With DFT-r2SCAN, we obtain for NiCu4Zn4 (space group I4/mmm) an average volume per atom of 12.2 Å^3/atom. With DFT-r2SCAN, we obtain for Co<sub>4</sub>Ga<sub>5</sub>Mg (space group P4/mmm) an average volume per atom of 12.9 Å^3/atom. With DFT-r2SCAN, we obtain for CuIn<sub>5</sub>Y<sub>3</sub> (space group P-62m) an average volume per atom of 23.9 Å^3/atom. Calculations on BiCs<sub>2</sub>K (space group P6<sub>3</sub>/mmc) with r2SCAN+rVV10 yield an average volume per atom of 51.6 Å^3/atom. Calculations on BCuPt<sub>6</sub>Y<sub>2</sub> (space group R-3m) with DFT-r2SCAN yield an average volume per atom of 17.4 Å^3/atom. Calculations on Cu<sub>4</sub>S<sub>16</sub>Sn<sub>7</sub> (space group R3m) with DFT-r2SCAN yield an average volume per atom of 21.2 Å^3/atom. Calculations on CaMnO<sub>6</sub>Sr<sub>2</sub> (space group Pm) with r2SCAN+U yield an average volume per atom of 13.4 Å^3/atom. Calculations on Ba<sub>2</sub>K<sub>3</sub>S<sub>6</sub>U (space group C2/m) with r2SCAN+rVV10 yield an average volume per atom of 29.9 Å^3/atom. With DFT-r2SCAN, we obtain for AlNSc<sub>3</sub> (space group Cmmm) an average volume per atom of 17.3 Å^3/atom. Calculations on B<sub>4</sub>Ir<sub>3</sub>La<sub>2</sub>Rh<sub>2</sub> (space group Fmmm) with DFT-r2SCAN yield an average volume per atom of 14.4 Å^3/atom. Calculations on AsO<sub>25</sub>Ta<sub>9</sub> (space group I-4) with DFT-r2SCAN yield an average volume per atom of 13.5 Å^3/atom. Calculations on B<sub>2</sub>C<sub>2</sub>Ho (space group P4/mbm) with DFT-r2SCAN yield an average volume per atom of 10.0 Å^3/atom. In the lab, it shows a volume of 10.09 Å³/atom (diffraction). Calculations on NiRu<sub>5</sub>Sc<sub>6</sub> (space group Immm) with DFT-r2SCAN yield an average volume per atom of 16.2 Å^3/atom. Calculations on Rb3RuF6 (space group P-1) with DFT-r2SCAN yield an average volume per atom of 18.8 Å^3/atom. With r2SCAN+rVV10, we obtain for C28H14F10N4 (space group P-1) an average volume per atom of 10.5 Å^3/atom. Calculations on CrP<sub>2</sub>V (space group Pmc2<sub>1</sub>) with DFT-r2SCAN yield an average volume per atom of 14.1 Å^3/atom.